Crystal & Symmetry & measured & Functional & Atomic volume [Å³/atom] \\
\hline
rhombohedral MgCsH$_3$ & R$\bar{3}$m, #166 & - & r2SCAN & 16.6 \\
triclinic ordered Sr$_{0.5}$Ca$_{0.5}$Sn$_{0.5}$Si$_{0.5}$O$_2$I & P$\bar{1}$, #2 & - & r2SCAN & 23.3 \\
monoclinic ZnAg$_4$P$_{12}$ & P2$_1$, #4 & - & r2SCAN & 19.0 \\
rhombohedral ReZnO$_3$ & R32, #155 & - & r2SCAN & 10.7 \\
orthorhombic gallium(II) selenide & Pnnm, #58 & GaSe (P63/mmc): volume = 24.13 Å³/atom (diffraction) & vdW-DF-cx & 22.4 \\
rhombohedral Sn$_6$Zn$_7$K$_4$Sb$_{10}$ & R3c, #161 & - & HSE06 & 30.9 \\
WSi & P-6m2 & - & r2SCAN & 14.8 \\
hexagonal AlRhRuZr & P6$_3$mc, #186 & - & r2SCAN & 16.4 \\